[r2SCAN+rVV10, averaged at 300 K] Rb2CrSe2 (Immm, No. 71): average hole effective mass = 2.71 m₀
[DFT (r2SCAN)] ThHf(CN2)N2 (Cmcm): static εr = 26
[DFT (r2SCAN)] CsLaO2 (P63/mmc, No. 194): net magnetic moment μ = 0.0 Bohr magnetons per atom
[DFT (r2SCAN)] Pb3SnPo4 (Pm-3m, No. 221): compression modulus = 40 GPa
[DFT (r2SCAN)] lead carbodiimide (PbCN2) (C2/m, No. 12): enthalpy of formation = 0.1 eV atom⁻¹
[DFT (r2SCAN)] zirconium monoarsenide (ZrAs) (Fm-3m, No. 225): r2SCAN electron-phonon resistivity at 300 K in the lowest-resistivity direction = 41.04 μΩ cm, ρ_max/ρ_min over crystal directions in r2SCAN = 1, Ziman resistivity ρe-ph at T = 77 K (r²SCAN) = 8.12 μΩ cm, r2SCAN relative temperature coefficient of the electron-phonon resistivity, d(ln ρ)/dT, at 300 K = 0.348 % per K, Drude momentum relaxation time at T = 300 K calculated with r²SCAN = 3.2 fs, unscreened plasma frequency ωp from the r²SCAN functional = 6.12 eV
[r2SCANh] Cu3Au-type Pt3Pb: calculated E_gap = 0.0 eV
[DFT (r2SCAN)] BaAc2PtO5 (C2/m, No. 12): density = 8.84 g/cc, energy relative to competing phases = 203 meV atom⁻¹, crystal binding energy relative to isolated atoms = 5.86 eV atom⁻¹
[hybrid DFT (HSE06)] Na2MoSe4 (I-42m, No. 121): calculated minimum direct band gap = 1.10 eV
[r2SCAN+rVV10] Au2(SO4)3 (P-42c, No. 112): calculated E_gap = 1.7 eV
[r2SCAN+rVV10] Na4WMo3O14 (C2/c, No. 15): net magnetic moment μ = 0.0 Bohr magnetons per atom
[r2SCAN+rVV10] CsCuZrSe3 (Cmcm, No. 63): V/N = 26 Å^3/atom; vs experiment: volume = 26.32 Å³/atom (153 K, diffraction)
[DFT (r2SCAN)] Y2Zr3O9 (P1, No. 1) (remark: without LO-TO splitting): ω_max(Γ) = 798 cm-1
[r2SCAN, Reuss's bound at 300 K] NbBeB (I41md): r2SCAN Reuss-averaged bulk modulus at 300 K = 226.8 GPa
[r2SCAN+rVV10] TlBiZr2Cl4 (P-6m2): flat-surface absorptance averaged over the solar spectrum = 52 %, localized surface plasmon resonance quality factor −ε1/ε2 at 1550 nm = 3.27, reflectance (1550 nm) = 72 %, reflectance difference between polarizations at 1550 nm = 66 points
[DFT (PBEsol)] CaNi2Si2 (I4/mmm, No. 139): electron-phonon resistivity at 300 K = 13 μΩ cm